DFT results

compound	space group	experiment	functional	E_form [eV atom⁻¹]
Ca2Rh3Mg	No. 166	-	rVV10	-0.46
Y3CuZrS7	No. 186	-	GGA-PBEsol	-1.74
Cs2MoO2S2	C2/c	-	HSE	-1.60
SrBO3	No. 1	-	DFT-LDA	-2.75
Pb4HgS3Se2	No. 107	-	r²SCAN	-0.55
CuRuCo4Ni4	No. 10	-	GGA-PBEsol	0.09
Na3Sr2CaAsSb2	No. 38	-	PET-OMat-S (machine-learned potential)	-0.82
V3WAl2C2	P3m1	-	MS-PBEl	-0.41
Zr2PdNi3In2	P-4m2	-	MACE-MPA-0 (machine-learned potential)	-0.47
Cs2ThAu2Te4	No. 12	-	GGA-PBEsol	-0.88
Nb3Ru4Al	No. 139	-	HSE	-0.61
Hf2NiAg	Fm-3m	-	DFT-LDA	-0.13
Li2Ga	Cmcm	formation enthalpy -0.255 eV per atom (by direct reaction calorimetry)	GGA-PBEsol	-0.31
Pb4Ta2O9	P63/m	-	r²SCAN	-2.08
ScPtZn	No. 63	-	r²SCAN	-1.03
Hf2RhNi	P4/mmm	-	r²SCAN	-0.63